DFT results

* ordered Mg0.25Zn0.75Te [No. 38], biaxial ε∥ = +0.75%, (001) plane: HSE06 hybrid DFT calculated smallest direct gap 2.101 eV [experiment: unstrained Mg0.25Zn0.75Te (alloy, F-43m): band gap = 2.4 eV (UV-vis-NIR transmittance)]
* ordered Al0.75In0.25P [No. 215], (001) in-plane biaxial strain of +1%, no out-of-plane cell relaxation: HSE06@PBE calculated smallest direct gap 2.374 eV
* SiCl3 [C2/m], +6.75% shear strain between [010] and [100]: HSE06@PBE calculated smallest direct gap 6.194 eV
* ordered K1.5Li0.5O [No. 224], at p = 16 GPa: DFT (PBEsol) calculated smallest direct gap 2.334 eV
* rock-salt GaN [Fm-3m]: DFT (PBE) calculated smallest direct gap 2.806 eV [experiment: GaN (P63mc): band gap = 3.36 eV (300 K, direct)]
* Ge2 Sc2 Te5 [No. 164]: PBE0 calculated smallest direct gap 1.789 eV
* ordered Ge0.75Si0.25O2 [No. 65], biaxial ε∥ = +0.5%, (001) plane: HSE06@PBE calculated smallest direct gap 4.221 eV
* ScInO3 [R3c], -3% biaxial strain in the (0001) plane: optB88-vdW calculated smallest direct gap 2.861 eV